Calculated properties

crystal  symmetry  system  measured  theory  result
ZnTe  F-43m  -  volume 28.22 Å³/atom (diffraction)  r²SCAN  average volume per atom 28.6 Å³/atom
RhIn<sub>2</sub>  P4/mmm  -  -  WC  density of states within about 0.2 eV of the Fermi energy 0.506 states/eV per atom; average v<sub>F</sub> 6.985 10⁵ m/s
AuBiAs  P3m1  -  -  rMS-RPBEl  density of states within about 0.2 eV of the Fermi energy 0.461 states/eV per atom; average v<sub>F</sub> 8.874 10⁵ m/s
Co7In  Fm-3m  on the lattice of Rh7In  -  HSE06  density of states within about 0.2 eV of the Fermi energy 0.393 states/eV per atom; spin polarisation in the vicinity of the Fermi level -58.53 %; maximum local spin moment 2.076 μB
HgRhF<sub>6</sub>  R-3  -  -  vdW-DF-cx  magnetization M 0.12 μB/atom
In<sub>7</sub>As<sub>2</sub>Sb<sub>5</sub>  R3m  ε_[11-20] = +1.5%, uniaxial  -  GGA-PBEsol  average transverse strain -0.477 %
MgZr<sub>2</sub>Si  P4/mmm  -  -  PET-MAD-S 1.6 (machine-learned potential)  Hill shear modulus 42.84 GPa; aggregate Young's modulus Y (VRH) 111.1 GPa; elastic stiffness constant C<sub>11</sub> 129.0 GPa; elastic stiffness constant C<sub>12</sub> 94.07 GPa; elastic stiffness constant C<sub>13</sub> 62.85 GPa; elastic stiffness constant C<sub>33</sub> 126.5 GPa
Nb4WMo3  P4/mmm  -  -  r²SCAN  ab-plane electron-phonon resistivity at 300 K 4.670 μΩ cm; phonon-limited electrical resistivity ρ<sub>c</sub> at 300 K 5.543 μΩ cm; electron-phonon coupling constant λ 0.287; average distance an electron travels between collisions at 300 K 14.89 nm